Within DFT (LDA), a sheet of PbSnO2 (P4mm) (2 layers) (remark: doubtful) is found to have an ionization potential of 5.49 eV.
The (11-20) surface of GeSi3C3Sn (R3m) (6.7 Å film) was studied in DFT-r2SCAN, where its ionization potential equals 4.71 eV.
Within PBE+D2, the (010) surface of NaCd (Pmmn) (13.1 Å film) is found to have an electron work function of 2.78 eV.
The (11-20) surface of wurtzite InN (P63mc) (7.0 Å film) was studied in DFT-HSE06, where its electron affinity equals 4.50 eV. In the lab, InN (P63mc) shows an electron affinity of 5.8 eV.
Within DFT-PBE, a (10-10)-oriented surface of NiAl (R-3m, #166) (thickness t = 7.0 Å) is found to have an electron work function of 4.15 eV. When NiAl (CsCl structure (B2), Pm-3m) is measured, the work function is 4.81 eV ((110) face, photoemission low-energy cutoff).
A (110)-oriented surface of rock-salt ZnO (thickness t = 9.2 Å) was studied in DFT-PBEsol (remark: doubtful: it includes the strain energy of another functional's geometry), where its surface energy σ equals 1.59 J m-2.
Within DFT (LDA), a neutral Ag vacancy in AgAl (P-6m2) (under +0.8% of biaxial strain in the (0001) plane, 36-atom cell) (remark: doubtful) is found to have a D(E) averaged from about 0.4 eV below to about 0.4 eV above E<sub>F</sub> of 0.249 states/eV per atom.
A (100)-oriented surface of GaScO<sub>3</sub> (C2/m, #12) (thickness t = 6.3 Å) was studied in DFT-PBE, where its electron affinity equals 3.06 eV.